1. skutterudite BaPt4Ge12, Al atom occupying a Pt lattice site (AlPt), 1 in 8: PBEsol substitutional energy 1.51 eV
2. La2Ru2Ga (No. 15): r²SCAN average bond length from Ga to its 4 closest atoms 2.612 Å
3. MgScPt(10-10) (No. 189), 18.4 Å film: r2SCAN+SOC workfunction 3.41 eV
4. Co4Ni6CuRu (I4/mmm): MS0 magnetic moment per atom 1.09 μB/atom
5. MgSiSbAs (I212121): PBEsol ΔEf -0.13 eV atom⁻¹
6. HfVGe(001) (No. 129), 21.6 Å film: LDA mean density of states in a window of roughly ±0.2 eV centred on EF 0.785 states/eV per atom
7. FeCl3 (No. 1): HSE06+D3(BJ) computed maximum gap around the Fermi energy 3.106 eV, computed HOMO-LUMO gap 3.106 eV, max. atomic spin moment ms 3.972 μ_B [measured: FeCl3 (R-3): ordered moment = 4.3 μB (for Fe, 4.2 K, neutron diffraction)]
8. Sc4IrZn3 (No. 123), neutral Ir vacancy (VIr), 32-atom cell, from the pure elements: rev-vdW-DF2 (remark: doubtful: it includes the strain energy of another functional's geometry) defect formation enthalpy ΔHf 2.96 eV
9. InAl3As3Sb (R3m), (11-20) surface, 10.4 Å film: SCAN+rVV10 (remark: doubtful: it includes the strain energy of another functional's geometry) surface energy per unit area 0.75 J/m2
10. LaBiO3 (No. 14), neutral La vacancy (VLa), 40-atom cell: HSE06 (remark: doubtful) computed maximum gap around the Fermi energy 1.048 eV
11. CsMo3Te3(0001) (No. 176), 11.4 Å film: rev-vdW-DF2 workfunction 4.28 eV
12. Co2NiAl4 (R3m): r²SCAN magnetic moment per atom 0.30 μB/atom
13. Ga4AlP2As3 (No. 44), neutral P-on-Ga antisite (PGa) (site 4 of 4), 50-atom cell: HSE06 average outward breathing displacement of the defect's nearest neighbours 0.023 Å, maximum change in position of a host atom 0.160 Å
14. Ga5As2Sb3 (No. 119): r²SCAN computed Eg^dir 0.392 eV
15. WMoSiGe3(010) (No. 8), 6.5 Å film: r²SCAN surface energy per unit area 2.27 J/m2
16. NiAu7 (No. 225), Pt atom occupying an Au lattice site (PtAu) (next to 10 Au and 2 Ni), 1 in 28: WC (remark: doubtful: it includes the strain energy of another functional's geometry) substitutional energy 0.06 eV